Calculated properties

Calculations on LuInF6 [Pmn21] with DFT-r2SCAN yield a density of 7.26 g/cm³, an energy above competing phases of 10 meV/atom and a cohesive energy of 5.09 eV/atom.
With DFT-r2SCAN, we obtain for WCaB₄ [Cmmm, orthorhombic] a bulk modulus of 205 GPa.
With DFT-r2SCAN, we obtain for Hf₃La₂Te₂ [I4/mmm, tetragonal] a density of 9.04 g/cm³, an energy above competing phases of 128 meV/atom, a cohesive energy of 5.42 eV/atom and a states at Fermi level of 0.60 per eV per atom.
Calculations on a neutral O vacancy in MnScTi2O6 [R3] with DFT-r2SCAN yield a change of the net moment by a vacancy of 0.35 μB.
Calculations on the (110) face of pyrochlore In₂Pt₂O₇ with r2SCAN+U yield a surface energy of 1.83 J/m².
Calculations on Ga₂Ni₃Si₄ [Immm, orthorhombic] with DFT-r2SCAN yield a magnetic moment of 0.00 μB per atom.
Calculations on the Hᵢ defect in ordered Ga₀.₅Al₀.₅Sb [I4̄2d, tetragonal] with the study of a defect (r2SCAN, against HSE06's band edges) yield a defect's formation energy in mid-gap, under the growth that favours it of 1.68 eV.
With DFT-r2SCAN, we obtain for Sc₃GeTe [P4/nmm, tetragonal] a bulk modulus of 72 GPa.
Calculations on the (010) face of TiSc₂B₅ [Cmcm, orthorhombic] with DFT-r2SCAN yield a work function of 3.23 eV.
Calculations on BaSb₂Te₄ [Pnma, orthorhombic] with r2SCAN+rVV10 yield a density of 5.97 g/cm³, an energy above competing phases of 26 meV/atom and a cohesive energy of 3.20 eV/atom.
With DFT-r2SCAN, we obtain for Rb2HgH4 [Pnma] a hole self-trapping energy of 0.99 eV and a depth of the self-trapped hole's level of 2.33 eV.
With DFT-r2SCAN, we obtain for URb₂O₄ [I4/mmm, tetragonal] a volume of 19.0 Å³ per atom.
With DFT-HSE06, we obtain for CuAl₂O₄H [P2₁/m, monoclinic] a theoretical least direct gap of 4.16 eV.
Calculations on Ga₂In₄Pt₃Cs [P3m1, trigonal] with r2SCAN+rVV10 yield a magnetic moment of 0.00 μB per atom.
With DFT-r2SCAN, we obtain for alpha-MnAs [P6₃/mmc, hexagonal] a largest atomic moment of 3.73 μB, a magnetisation of 1.23 T, a size of the spin polarisation at Fermi level of 8 % and a lead of parallel spins over the best other order of 74 meV per magnetic atom. As measured, MnAs (P63/mmc) has an ordered moment of 3.4 μB (NiAs type, for Mn) and a saturation magnetisation of 0.842 T (298 K).
Calculations on K2Na4Sr12O15 [P-3m1] with vdW-DF-cx yield a density of 4.26 g/cm³ and an energy above competing phases of 24 meV/atom.
With DFT-r2SCAN, we obtain for CoTh₂Ge₂ [C2/m, monoclinic] a magnetic moment of 0.00 μB per atom.
With DFT-r2SCAN, we obtain for PtCo₂ [C2/m, monoclinic] a density of 13.79 g/cm³, an energy above competing phases of 89 meV/atom, a cohesive energy of 5.08 eV/atom and a states at Fermi level of 0.61 per eV per atom.
Calculations on V₉Hf₇Si₈ [P4mm, tetragonal] with DFT-r2SCAN yield a magnetic moment of 0.00 μB per atom.
Calculations on Be₂MgH₆ [Ibam, orthorhombic] with derived from HSE06, and from the study of self-trapping (r2SCAN, with the carrier's self-interaction removed), with any spin-orbit correction yield a theoretical band gap, with any spin-orbit shift, less the depth of the self-trapped hole's level of 2.88 eV.
Calculations on NiP₂ [Pbca, orthorhombic] with DFT-r2SCAN yield a volume of 13.6 Å³ per atom. Experimentally, NiP2 (C2/c) has a volume of 14.59 Å³/atom (diffraction).
With DFT-r2SCAN, we obtain for ordered Sn₀.₇₅Ge₀.₂₅O₂ [Immm, orthorhombic] a formation energy of -1.82 eV per atom.
With r2SCAN+rVV10, we obtain for the (103) face of Sc₂TeS₂ [Immm, orthorhombic] a surface energy of 0.63 J/m².
Calculations on SbAsI₆ [R3, rhombohedral] with DFT-HSE06 yield a theoretical least direct gap of 2.57 eV and a theoretical band gap with spin-orbit coupling of 2.17 eV.